DFT results

Mn-Co compound MnCo3 [P6_3/mmc], +2% biaxial strain in the (0001) plane, other dimensions held
functional: GGA-PBEsol
DOS within ~0.2 eV of EF: 1.668 states/eV per atom
spin polarisation near the Fermi level: 48.05 %
max. atomic spin moment ms: 0.728 μ_B
E_strained − E_unstrained: 15.69 meV/atom
⟨σ∥⟩ (tension positive): 11.98 GPa
experimental value: unstrained Co0.75Mn0.25 (alloy, Fm-3m): ordered moment = 0.6 μB (for Co, average moment)

Pd-Ag compound Pd4Ag5 [Immm]
functional: r2SCAN+D3(BJ)-ATM
DOS within ~0.2 eV of EF: 0.372 states/eV per atom

tantalum silicide (Ta8Si) [I4/mmm]
functional: GGA-PBEsol
DOS within ~0.2 eV of EF: 0.889 states/eV per atom

Mo [Im-3m], -2.25% biaxial strain in the (111) plane, other dimensions held
functional: r2SCAN-L
DOS within ~0.2 eV of EF: 0.604 states/eV per atom
Fermi-surface average of vF: 8.160 10⁵ m/s
E_strained − E_unstrained: 32.28 meV/atom
⟨σ∥⟩ (tension positive): -15.05 GPa

TaW7 [P4/mmm], +2% biaxial strain in the (100) plane, other dimensions held
functional: r²SCAN
DOS within ~0.2 eV of EF: 0.340 states/eV per atom
E_strained − E_unstrained: 26.80 meV/atom
⟨σ∥⟩ (tension positive): 12.70 GPa

Al3Cu4 [I4/mmm], on the lattice of Ti3Cu4
functional: SCAN
DOS within ~0.2 eV of EF: 0.185 states/eV per atom

silver germanide (Ag8Ge) [I4/mmm]
functional: GGA-PBEsol
DOS within ~0.2 eV of EF: 0.240 states/eV per atom

Ru-Pt compound Ru3Pt [Imm2]
functional: r²SCAN
DOS within ~0.2 eV of EF: 1.045 states/eV per atom
Fermi-surface average of vF: 4.017 10⁵ m/s

hafnium tungsten nitride (Hf2W2N3) [Imm2], -1% biaxial strain in the (010) plane
functional: mBEEF
DOS within ~0.2 eV of EF: 0.481 states/eV per atom

Co2NiSn [P4/mmm], on the lattice of Co2NiGa
functional: r²SCAN
DOS within ~0.2 eV of EF: 0.809 states/eV per atom
Fermi-surface average of vF: 2.916 10⁵ m/s
spin polarisation near the Fermi level: -49.71 %
max. atomic spin moment ms: 1.443 μ_B

Zr2Si [I4/mcm], +1.2% uniaxial strain along [110]
functional: GGA-PBEsol
DOS within ~0.2 eV of EF: 0.535 states/eV per atom
E_strained − E_unstrained: 1.520 meV/atom
uniaxial stress (tension positive): 2.394 GPa

Ba2RhAu [R3m]
functional: GGA-PBEsol
DOS within ~0.2 eV of EF: 0.814 states/eV per atom

beta-Cr2N [P-31m], -2.4% uniaxial strain along [0001]
functional: rMS-RPBEl
DOS within ~0.2 eV of EF: 0.966 states/eV per atom
E_strained − E_unstrained: 3.261 meV/atom
uniaxial stress (tension positive): -5.349 GPa

ScRhPtSn [I-4m2], +3% biaxial strain in the (110) plane
functional: LDA
DOS within ~0.2 eV of EF: 0.534 states/eV per atom
Fermi-surface average of vF: 2.596 10⁵ m/s

tin aluminum carbide (SnAl2C) [R-3m], on the lattice of GaAl2C
functional: MS2
DOS within ~0.2 eV of EF: 0.201 states/eV per atom
Fermi-surface average of vF: 11.39 10⁵ m/s

La2Pd5PtSi [Cm], on the lattice of Y2Pd5PtSi
functional: vdW-DF-cx
DOS within ~0.2 eV of EF: 0.374 states/eV per atom

Co3CuAl4 [P4/mmm], -1.2% uniaxial strain along [100]
functional: AM05
DOS within ~0.2 eV of EF: 0.383 states/eV per atom

Ti-Rh compound TiRh7 [Fm-3m], +1% biaxial strain in the (110) plane
functional: MS-B86bl
remark: doubtful: the k-mesh, or the interpolation on it, may be too coarse
DOS within ~0.2 eV of EF: 0.844 states/eV per atom

hafnium zirconium nitride (Hf2ZrN2) [R3m], at 5 GPa
functional: HSE
DOS within ~0.2 eV of EF: 0.215 states/eV per atom

RhCo4RuMoTa [Amm2]
functional: GGA-PBEsol
DOS within ~0.2 eV of EF: 0.804 states/eV per atom

HfCuGa2 [Cmcm]
functional: optB88-vdW
DOS within ~0.2 eV of EF: 0.462 states/eV per atom

Au3In [Pmmn], +2.25% biaxial strain in the (001) plane
functional: TPSS
DOS within ~0.2 eV of EF: 0.329 states/eV per atom

Zr-Au-In compound Zr4AuIn3 [P4/mmm]
functional: r²SCAN
DOS within ~0.2 eV of EF: 0.621 states/eV per atom
Voigt–Reuss–Hill shear modulus: 51.08 GPa
Young's modulus (Voigt–Reuss–Hill average): 132.3 GPa
elastic constant C11: 157.0 GPa
elastic constant C12: 75.78 GPa
elastic constant C13: 86.85 GPa

Ta-Ir-Co compound Ta2Ir5Co [Amm2], +0.5% biaxial strain in the (001) plane
functional: LDA
DOS within ~0.2 eV of EF: 0.491 states/eV per atom